Calculations on RbSrBi (P63/mmc) with r2SCAN yield a density ρ of 5.42 g/cm^3, a ΔE vs. competing phases of 48 meV/atom and a cohesive energy (E_coh) of 2.44 eV atom⁻¹. Calculations on Li2BeGeS4 (I-4) with r2SCAN yield a density ρ of 2.52 g/cm^3 and a ΔE vs. competing phases of -13 meV/atom. With r2SCAN, we obtain for ordered Mg0.5Cd0.5Te (I-42d) a density ρ of 4.72 g/cm^3, a ΔE vs. competing phases of 2 meV/atom and a cohesive energy (E_coh) of 2.64 eV atom⁻¹. With r2SCAN+rVV10, we obtain for MgCr2MoO6 (R3) a density ρ of 5.27 g/cm^3, a ΔE vs. competing phases of 107 meV/atom and a cohesive energy (E_coh) of 5.66 eV atom⁻¹. Calculations on Lu2N2(CN2)3 (P6/mmm) with r2SCAN+D3 yield an E_f of -0.79 eV atom⁻¹. With r2SCAN+rVV10, we obtain for NiPoI6 (R3) a mean atomic volume of 37.9 Å^3/atom. Calculations on LiNi8 (I4/mmm) (transition: Curie) with PBE force theorem yield a Weiss constant θ from force-theorem Jij of 358 K, a magnon bandwidth from the magnetic force theorem of 428 meV and a magnon stiffness calculated with the force theorem of 536 meV Å². Calculations on Cs2NaAl3F12 (R-3m) with HSE06 yield a calculated electronic band gap of 9.45 eV. Calculations on gold(I) bromide (Cmme) with HSE06 yield a calculated smallest direct gap of 2.68 eV. Calculations on Be2(BO3)(OH)·H2O (P1) with r2SCAN+rVV10 yield a magnetization M of 0.00 μB/atom. Calculations on Fr2KMnO4 (P21/m) with r2SCAN+U yield a decomposition energy per O2 released of 5.86 eV per molecule and a mass of O2 liberated in step 1 per unit mass of starting material of 2.6 %. Calculations on chalcopyrite magnesium silicon arsenide with diffusion Monte Carlo on cohesion (with LDA's fixed nodes, against r2SCAN) yield a change in cohesive energy on going from DFT to diffusion QMC of -0.03 eV atom⁻¹. Calculations on Pd(BF4)F (P21) with r2SCAN yield a density ρ of 3.35 g/cm^3, a ΔE vs. competing phases of 22 meV/atom and a cohesive energy (E_coh) of 4.40 eV atom⁻¹. Calculations on Co2Ni2PtBe (P4/mmm) with r2SCAN (remark: the magnetic order is undecided) yield a magnetization M of 0.00 μB/atom. Calculations on Chevrel phase EuMo6S8 with r2SCAN yield a mean atomic volume of 18.9 Å^3/atom. In experiments on EuMo6S8 (R-3), the volume is 18.62 Å³/atom (112 K, diffraction). With r2SCAN+rVV10, we obtain for ScTi3N5 (Cm) a mean atomic volume of 11.2 Å^3/atom.